In2HfF6 (space group P-3m1, #164) / r2SCAN+rVV10 / density 5.57 g/cm³ / cohesive energy 4.99 eV/atom
RbAg(IO3)4 (space group P1, #1) / DD-r2SCANH with spin-orbit coupling / computed band gap 3.01 eV
NaCl-type neodymium monosulfide / r2SCAN (remark: 4f moments left out) / net magnetic moment 0.00 μB/atom
TlPbCl3 (thallium lead trichloride) (space group R3c, #161) / r2SCAN / electronic permittivity 4.05
K2TiO2F2 (space group Fmm2, #42) / r2SCAN+rVV10 / static dielectric constant 15.0
KGeSiH (space group Pmn21, #31) / r2SCAN / volume 21.3 Å³/atom
InTeCl (indium telluride chloride) (space group P21/c, #14) / r2SCAN+rVV10 / net magnetic moment 0.00 μB/atom
ThMg2 (space group Fd-3m, #227) / PBEsol with the coupling to phonons / Sommerfeld coefficient γ 9.60 mJ/(mol K²)
LiBaHfO2N (space group Cmcm, #63) / r2SCAN+rVV10 / density 7.62 g/cm³ / energy above competing phases 110 meV/atom / cohesive energy 6.01 eV/atom
Tl3Pb (space group Pm-3m) / r2SCAN / net magnetic moment 0.00 μB/atom
AgPbCl3 (space group R3c, #161) / the Bethe-Salpeter equation (on r2SCAN's bands) / height of the lowest singlet exciton above the lowest triplet 145.0 meV / binding energy of the lowest singlet exciton by the Bethe-Salpeter equation 0.692 eV / height of the first bright exciton above the lowest singlet 218 meV
BaTeO3 (barium tellurite) (space group R3m, #160) / r2SCAN / volume 18.5 Å³/atom; vs observed: BaTeO3 (P21/m): volume 18.76 Å³/atom (diffraction)
LaBN2 (space group R-3m, #166) / r2SCAN / static dielectric constant 14.6
YbRhIn4 (space group Pmma, #51) / r2SCAN / net magnetic moment 0.00 μB/atom
HgAsO3 (space group P-31m, #162) / r2SCAN+rVV10 / volume 15.6 Å³/atom
RaBaPt2 (space group P-6m2, #187) / r2SCAN / logarithmic mean energy of the phonons that couple in r2SCAN 7.0 meV / product of λ and the phonons' mean square energy in r2SCAN 7 meV²
Ti3N2H (space group C2/m, #12) / r2SCAN / net magnetic moment 0.00 μB/atom
Hf2N2Se (space group Immm, #71) / HSE06 / computed least direct gap 2.94 eV
Sr2HfZrO6 (space group P21/c, #14) / r2SCAN / static dielectric constant 32.1
Ge2Sb2Se3S2 (space group P-3m1, #164) / r2SCAN / electronic permittivity 24.58
AcI (space group P63/mmc, #194) / r2SCAN+rVV10 / density 7.96 g/cm³ / energy above competing phases 0 meV/atom / cohesive energy 3.88 eV/atom / states at Fermi level 0.40 per eV per atom
CaCl2-type calcium dibromide / r2SCAN+rVV10 / highest vibration at Γ, without the longitudinal shift 216 cm⁻¹ / strongest Raman line between 120 and 400 cm⁻¹ 132 cm⁻¹ / scattering efficiency of the strongest Raman line between 120 and 400 cm⁻¹ 19.3 10⁻⁹ per cm and steradian / scattering efficiency of all the Raman lines between 120 and 400 cm⁻¹, longitudinal ones aside 22.0 10⁻⁹ per cm and steradian / share of the strongest Raman line between 120 and 400 cm⁻¹ in the area of all above 50 cm⁻¹, longitudinal ones aside 38 %
C15 HfZn2 (space group Fd-3m, #227) / PBE / volume 16.5 Å³/atom; vs observed: volume 16.34 Å³/atom (diffraction)
Ba2CdAs2 (space group Cmc21, #36) / r2SCAN+rVV10 / net magnetic moment 0.00 μB/atom
LiPF6 (lithium hexafluorophosphate) (space group R-3, #148) / r2SCAN / electronic permittivity 1.70
HfTiMo (space group Imma, #74) / r2SCAN / formation energy -0.06 eV/atom
CsP2ON3 (space group Ima2, #46) / r2SCAN / density 4.15 g/cm³ / energy above competing phases 52 meV/atom / cohesive energy 4.60 eV/atom
delafossite CuRhO2 / r2SCAN / bulk modulus 184 GPa
La2ZnNiO6 (space group R-3, #148) / r2SCAN, of the electrons alone, at long wavelengths / refractive index 2.849 / birefringence 0.030
WMo2Te6 (space group P-6m2, #187) / HSE06+D3 / computed least direct gap 1.51 eV / density 8.84 g/cm³ / energy above competing phases 27 meV/atom
LaCuSe2 (space group P21/c, #14) / r2SCAN+rVV10 / density 6.52 g/cm³ / energy above competing phases -13 meV/atom / cohesive energy 4.99 eV/atom; vs observed: density 6.65 g/cm³ (monoclinic, X-ray)
RbSbClF5 (space group Cmcm, #63) / r2SCAN / volume 19.9 Å³/atom